Calculated properties

- triclinic C14H22CuN4 in P-1, at a pressure of 0.5 GPa: optB88-vdW+U highest spin moment of any atom 0.585 μB
- trigonal In5AlP4Sb2 in P3m1: r²SCAN+SOC volume per atom 27.7 Å³ per atom
- C6H8O5 in P2/c, at 2 GPa: RS-DDH calculated electronic band gap 5.16 eV
- tetragonal ordered SrZn1.5Cd2.5 in P-4m2: WC (remark: doubtful: it includes the strain energy of another functional's geometry) heat of formation -0.22 eV per atom
- ilmenite-type CuVO3 in R-3, +4.5% axial strain in the [0001] direction: PBEsol volume per atom 9.9 Å³ per atom
- orthorhombic CoB4O7 in Cmcm, collinear AFM, moments changing sign from one (001) plane to the next: r2SCAN highest spin moment of any atom 2.711 μB
- orthorhombic MgNiGaO4 in Imma, biaxially strained by +1% in the (100) plane: MACE-MPA-0 (machine-learned potential) energy difference ΔE with respect to the unstrained lattice 1.887 meV per atom, average in-plane stress (σ_xx + σ_yy)/2 (tensile > 0) 2.907 GPa
- Rb2CdGeTe4 in I-42m: HSE06 calculated density 4.889 g/cc, mean nearest-neighbor separation 2.911 Å, lattice parameter a 8.939 Å, c-axis length 7.366 Å, ⟨d_NN⟩ (Rb site, 10-fold coordination) 3.802 Å
- HfAuAg in I4mm: MACE-MPA-0 (machine-learned potential) heat of formation -0.32 eV per atom
- monoclinic C3H9ClSi in P2_1/m, at a pressure of 8 GPa: HSE06+D3 maximum distance from H to its first-shell neighbors 1.084 Å, volumetric change -29.86 %
- Ag2SiSe3 in Cc: HSE06 calculated electronic band gap 1.48 eV
- Ga3BP4 in I-42m, I-42m order: PET-OMAD-S (machine-learned potential) volume per atom 17.5 Å³ per atom
- orthorhombic SnS in Pnma, biaxially strained by +0.8% in the (001) plane: LC-ωPBE calculated smallest direct gap 5.952 eV; vs experiment: unstrained SnS (Pnma): smallest direct gap 1.23 eV (20 K, photoreflectance)
- tetragonal NbSbTe in P4/nmm: r2SCAN volume per atom 23.9 Å³ per atom
- HgI in I4/mmm: HSEsol CBM effective mass 0.21 m0
- tetragonal Na2MnSnSe4 in I-4: HSE06 calculated electronic band gap 2.18 eV
- rhombohedral Mg3Hg2SeTe4 in R3m, biaxially strained by +2% in the (0001) plane: r2SCAN CBM effective mass 0.08 m0
- wurtzite HgTe in P6_3mc: r2SCAN volume per atom 35.6 Å³ per atom; vs experiment: HgTe (F-43m): volume 34.01 Å³/atom (diffraction)
- 1T-MoS2, at a pressure of 1 GPa: r²SCAN+D3(BJ) volume per atom 17.3 Å³ per atom; vs experiment: MoS2 (R3m) at ambient pressure: volume 17.68 Å³/atom (diffraction)
- monoclinic PbTi3O7 in P2_1/m, -1.5% axial strain in the [010] direction: B1WC calculated smallest direct gap 3.552 eV
- monoclinic LuTaSe4 in P2/c: PBEsol volume per atom 23.6 Å³ per atom
- rhombohedral LiBaPb3B3N6 in R-3m: PET-MAD-S 1.6 (machine-learned potential) Voigt–Reuss–Hill shear modulus 28.71 GPa, VRH Young's modulus 76.67 GPa, C11 116.2 GPa, C12 56.24 GPa, C13 56.16 GPa, C33 130.3 GPa
- AuGaSTe in R3m: rev-vdW-DF2 volume per atom 25.0 Å³ per atom
- rhombohedral TlInMnSnI6 in R3: PET-OMat-S (machine-learned potential) (remark: without LO-TO splitting) top zone-centre optical mode 116 cm^-1
- tetragonal FePt2Zn in P4/mmm, biaxially strained by +1.2% in the (001) plane: PBEsol DOS within ~0.2 eV of E_F 0.465 states/eV per atom, Fermi velocity averaged over the Fermi surface 5.510 10⁵ m/s, DOS spin polarization near E_F -40.84 %, highest spin moment of any atom 2.983 μB, orbital magnetic moment of the most magnetic element 0.063 μB, energy difference ΔE with respect to the unstrained lattice 3.190 meV per atom
- cubic perovskite TlNiF3 in Pm-3m, +1% biaxial strain in the (110) plane: PBEsol volume per atom 13.4 Å³ per atom
- Zn4MnSe4Te in I-4: r²SCAN+rVV10 heat of formation -0.77 eV per atom
- TaPd2Al in P63/mmc: WC+SOC DOS within ~0.2 eV of E_F 0.617 states/eV per atom
- tetragonal KLaSn2O6 in I-42m: r²SCAN+rVV10 (remark: doubtful: it includes the strain energy of another functional's geometry) heat of formation -2.46 eV per atom
- CaTiSeO6 in P312, on the lattice of CaGeSeO6: r2SCAN C33 157.1 GPa, C44 51.91 GPa, isotropic Poisson ratio (VRH) 0.320, longitudinal acoustic velocity (polycrystalline average) 7.248 km/s, polycrystalline shear wave velocity 3.731 km/s, Debye temperature Θ_D from the average sound velocity 548.5 K
- Al2SSeTe in P1, P1 order with 62% unlike pairs: PET-OMat-S (machine-learned potential) volume per atom 27.5 Å³ per atom
- triclinic HfS2I2 in P-1, using the HfSe2I2 cell parameters: vdW-DF3-opt1 calculated smallest direct gap 1.488 eV